DFT results

According to PBE, NaNdS2 in R-3m has a largest spin moment on one atom of 3.017 μB.
At the PET-OMat-S (machine-learned potential) level, a neutral Ga monovacancy (site 1 of 5) in Ga5AlN6 in Cm (supercell size: 24 atoms, reference: pure elements) shows a defect formation energy of 7.08 eV.
According to rev-vdW-DF2, Ge2TeSe in Pmc21 has a lattice constant a of 4.078 Å, a lattice constant b of 4.401 Å, a lattice constant c of 11.60 Å, a density of 5.612 g/cm³, a mean distance to the nearest neighbour of 2.636 Å and a mean spacing of the layers of 5.801 Å.
According to PBEsol, MnSi2O5 in C2/c has a lattice constant a of 6.470 Å, a lattice constant b of 8.092 Å and a lattice constant c of 6.636 Å. In experiments on it, a = 6.332, b = 8.161, c = 6.583 Å (single crystal, 293 K, single-crystal X-ray diffraction, on the paper's own axes).
At the PBE level, Ga3NAs2(100) surface in I-4m2 (3.8 Å slab) shows a calculated smallest direct gap of 0.237 eV.
At the r²SCAN level, MgBe2As2(11-20) surface in P-3m1 (15.1 Å slab) shows a surface energy of 0.77 J/m2.
According to r²SCAN, Sn2PbSi(010) surface in P2_1/m (6.7 Å slab) has a mean distance to the nearest neighbour of 2.701 Å, a distance between the film's outermost nuclei of 5.071 Å and a shortest distance between two atoms of 2.636 Å.
According to r²SCAN, cubic ZrC(110) surface (8.3 Å slab) has a surface energy of 3.48 J/m2. Experimentally, ZrC (Fm-3m) has a mean surface energy of 0.9 J/m².
According to HSE06@PBE, a freestanding sheet of alpha-SnSe in Pnma (1-layer slab) has an electron affinity of 3.14 eV. Experimentally, SnSe (orthorhombic (GeS-type, Pnma)) has an electron affinity of 4.03 eV ((100) face, photoemission plus optical absorption).
At the PBE level, BaCaMoWO8 in I-4 (remark: doubtful: it includes the strain energy of another functional's geometry) shows an energy of mixing from BaCaW2O8 and BaCaMo2O8 in the I-4 structure of -0.389 meV/atom.
At the PBE level, ThCr2Si2-type BaFe2As2 (remark: doubtful) shows a calculated band gap of 0.00 eV. Experimentally, BaFe2As2 (phase not stated) has a band gap of 0 eV (a metal, no gap).
According to PBEsol, Sr2PdO3(001) surface in Immm (19.1 Å slab) has an electron affinity of 2.62 eV.
According to PBE, the (010) surface of SnGeN2 in Ima2 (7.8 Å film) has a calculated band gap of 1.17 eV.
At the PBE+D3(BJ) level, a freestanding sheet of HfSTe in C2/m (N = 2 layers) shows a mean distance to the nearest neighbour of 2.651 Å, a height between the outermost atoms of 10.36 Å and a mean spacing of the layers of 6.503 Å.
At the PBE level, the (0001) surface of SnO2 in P3221 (6.4 Å film) shows an ionization energy of 7.96 eV. In experiments on SnO2 (rutile, P42/mnm), the ionisation energy is 8.5 eV.
At the SevenNet-0 (machine-learned potential) level, wurtzite InN(10-10) surface in P6_3mc (9.2 Å slab) shows a surface energy of 1.11 J/m2.
At the PBE level, Sr4MgZnB4O12 in C2/m shows an energy of formation of -2.68 eV/atom.
According to MS2, CdSbS2Cl(001) surface in Pnma (19.2 Å slab) (remark: doubtful: it includes the strain energy of another functional's geometry) has a surface energy of 0.28 J/m2.
At the PBE+U level, 3R-LaCuO2(11-20) surface (7.6 Å slab) (remark: doubtful: it includes the strain energy of another functional's geometry) shows a surface energy of 0.69 J/m2.
At the r²SCAN level, a freestanding sheet of ZrSnSe4 shows a density of states within about 0.4 eV of the Fermi level of 0.146 states/eV per atom.
At the LDA level, the (100) surface of Y2BiO2 in I4/mmm (3.9 Å film) (remark: doubtful) shows a density of states within about 0.2 eV of the Fermi level of 0.416 states/eV per atom.
At the r²SCAN level, the (100) surface of ThCu2Ge2 in I4/mmm (6.2 Å film) shows a work function of 4.23 eV.
According to optB88-vdW, a Ti-on-Hf substitution (next to 1 C and 5 N) in Hf2ZrCN2 in I4mm (with 25% titanium) has a density of states within about 0.4 eV of the Fermi level of 0.297 states/eV per atom.
According to MEAM (force field), MnFeCo in I4mm has an elastic constant C44 of 111.4 GPa, a Poisson's ratio (Hill average) of 0.357, a longitudinal speed of sound in a polycrystal of 5.606 km/s, a transverse speed of sound in a polycrystal of 2.642 km/s and an elastic Debye temperature of 390.9 K.